| Compound | Symmetry | Case | experiment | Method | Remark | Result |
|---|---|---|---|---|---|---|
| CeZrNi4 | F-43m | (001) plane strained biaxially by -3%, remaining dimensions unchanged | - | DFT (PBEsol) | - | mean distance to the nearest neighbour 2.528 Å; shortest distance from Zr to its first shell of neighbours 2.812 Å; longest distance from Zr to its first shell of neighbours 2.959 Å |
| Ru2PtNiSi8 | R3m | - | - | DFT (PBE) | - | density of states within about 0.4 eV of the Fermi level 0.364 states/eV per atom |
| ZnCdIn4Se8 | C2 | uniaxial [001] strain of -0.5% | - | DFT-LDA | - | hole mass (harmonic mean over directions) 0.245 m_e |
| YRh2Ge2 | I4/mmm | - | volume 17.18 Å³/atom (diffraction) | DFT (PBEsol) | - | volume 17.1 Å³ per atom |
| copper diselenide | Pnnm | (001) in-plane biaxial strain of +1.6% | unstrained CuSe2 (Pnnm): volume 19.43 Å³/atom (diffraction) | PET-MAD-S 1.6 (machine-learned potential) | - | volume 19.8 Å³ per atom |
| hcp cobalt | P6_3/mmc | - | volume 11.07 Å³/atom (diffraction) | MEAM (force field) | - | volume 11.1 Å³ per atom |
| ZrTiCl8 | P2 | - | - | PBE+D3(BJ) | - | volume 26.2 Å³ per atom |
| W4Se7Te | Cm | uniaxial [010] strain of +1.6% | - | PBE+D3(BJ) | - | hole mass (harmonic mean over directions) 0.846 m_e; energy relative to the unstrained cell 2.810 meV/atom; uniaxial stress, positive in tension 2.749 GPa |
| titanium dioxide | P4_2/nmc | - | - | DFT (PBE) | doubtful | lowest optical phonon at the zone centre (negative if imaginary) -49.70 cm⁻¹ |
| K2GeBr6 | Fm-3m | - | - | PET-OMat-S (machine-learned potential) | - | elastic Debye temperature 118.4 K |
| SnGe2Si | Cm | uniaxial [100] strain of +3% | - | HSE06 hybrid DFT | - | theoretical band gap 0.21 eV |
| Cd3HgTe4 | Cm | (010) in-plane biaxial strain of -1.5% | - | DFT (PBEsol) | - | lattice constant a 16.77 Å; lattice constant b 4.669 Å; lattice constant c 7.824 Å; density 6.426 g/cm³; mean distance to the nearest neighbour 2.795 Å; shortest distance from Te to its first shell of neighbours 2.792 Å |
| K3NaCrCl6 | R-3m | 8 GPa | - | r2SCAN meta-GGA | - | change in volume -22.28 % |
| MnCoPd2 | Pmmm | uniaxial [001] strain of -0.5% | - | DFT (PBE) | - | density of states within about 0.2 eV of the Fermi level 0.810 states/eV per atom; mean Fermi velocity 3.142 10⁵ m/s; spin polarisation near the Fermi level -61.00 %; largest spin moment on one atom 3.612 μB; energy relative to the unstrained cell 0.208 meV/atom; uniaxial stress, positive in tension -1.079 GPa |
| ZrTiN2 | P4/mmm | -1.5% uniaxial strain along [001] | - | DFT (PBE) | - | density of states within about 0.2 eV of the Fermi level 0.398 states/eV per atom; mean Fermi velocity 7.621 10⁵ m/s |
| GeSi7C8 | P3m1 | -2.25% strain along the [0001] axis, no transverse cell relaxation | - | GFN1-xTB (tight binding) | - | hole mass (harmonic mean over directions) 0.895 m_e; energy relative to the unstrained cell 8.328 meV/atom; uniaxial stress, positive in tension -10.57 GPa |